Computed values

PBEsol, quasi-harmonic to first order predicts that Ti2CH (P3m1) has a PBEsol coefficient of linear thermal expansion (CLTE) at 300 K, averaged over the three axes of 5.4 ppm/°C, a mean linear CTE (300–1000 K, PBEsol) of 7.9 ppm/°C and an average Grüneisen parameter at 300 K (PBEsol) of 1.05.
r2SCAN+rVV10 predicts that CsGeI3 (Pmn21) has a calculated Kane energy at the minimum direct band gap of 2.95 eV and a calculated energy of the absorption threshold above the fundamental gap of 0.11 eV.
r2SCAN+rVV10 gives CsAu3Te2 (P-3m1) an electron effective mass of 0.28 m_e.
r2SCAN+rVV10 gives CdIn2Se4 (I-42m) a Fröhlich electron–LO-phonon coupling constant α for the conduction band of 0.45, a large electron polaron binding energy of 10.4 meV, a hole Fröhlich coupling constant α of 0.97, an Eb of the large hole polaron of 22.7 meV, an average LO phonon energy of 23 meV and a static dielectric constant used in the polaron calculation of 10.3.
r2SCAN+D4 predicts that 3R-WS2 (R3m) has a V/N of 18.2 Å³ per atom. In the lab, it shows a volume of 17.74 Å³/atom (diffraction).
PBEsol gives Hg6(B3O6)(AsO4) (R3) a net magnetic moment μ of 0.00 μB per atom.
r2SCAN gives LiTiPdTl (F-43m) a ρ_calc of 9.35 g/cm^3, a decomposition energy ΔEd (compound minus competing phases) of 83 meV per atom and an atomization energy per atom of 3.43 eV atom⁻¹.
r2SCAN gives Ca3Ge3Te2S4 (P-3m1) a calculated Kane energy at the minimum direct band gap of 5.38 eV.
r2SCAN predicts that GeSi2Se6 (P1) has a V/N of 29.9 Å³ per atom.
r2SCAN+rVV10 gives Th5SiSb3 (C2/m) a V/N of 29.3 Å³ per atom.
PBEsol predicts that KBeSb (P63/mmc) has a wavenumber of the strongest IR band of 503 cm-1, an IR intensity of the strongest mode of 636 km/mol per formula unit, a ΣI_IR/V (all modes) of 9.44 km/mol per Å³, a strongest IR peak intensity normalized to the sum of all IR intensities of 83 % and a highest zone-centre vibrational wavenumber excluding the longitudinal-optical (LO) shift of 503 cm-1.
r2SCAN, averaged at 300 K gives TlAlO2 (R-3c) a mean hole effective mass mh* of 1.36 m_e.
r2SCAN predicts that monoclinic ScOF (P21/c) has a r2SCAN Boltzmann-transport lattice thermal conductivity anisotropy (highest/lowest direction) at 300 K of 1.45, a minimum over directions of the lattice thermal conductivity κl at 300 K from r2SCAN Boltzmann transport of 6.44 W/m·K, an average phonon linewidth-to-frequency ratio at 300 K from the Boltzmann transport equation with r2SCAN of 1.9 %, a largest principal value of the r2SCAN BTE lattice thermal conductivity tensor at 300 K of 9.35 W/m·K, a MFP below which phonons contribute 50% of κ_lat at 300 K (r²SCAN, BTE) of 10.0 nm and an average LTC at 300 K excluding isotope scattering, from r2SCAN Boltzmann transport calculations of 7.99 W/m·K.
PBEsol gives Au2Ga2Te (I4/mmm) (wavelength: 633, thickness: 10) a mean absorption cross section per unit volume of a small sphere in water at wavelengths from 400 to 700 nm of 11.6 μm² per μm³, a mean absorption cross section per unit volume of a small sphere in water at wavelengths from 700 to 1350 nm of 3.1 μm² per μm³ and an average interband ε2 from 800 to 2500 nm of 38.0.
r2SCANh predicts that Cs2K2Nb4S11 (C2) has a calculated min. direct gap of 2.03 eV and a ρ_calc of 3.18 g/cm^3.
r2SCAN+U predicts that LaFeO4 (I41/amd) (remark: the magnetic order is undecided) has a highest magnetic moment on any atom of 2.38 μ_B, a volume magnetization μ0M of 0.39 T and a magnetic energy difference ΔE = E_other − EFM (lowest-energy other order) of 0.0 meV per magnetic atom.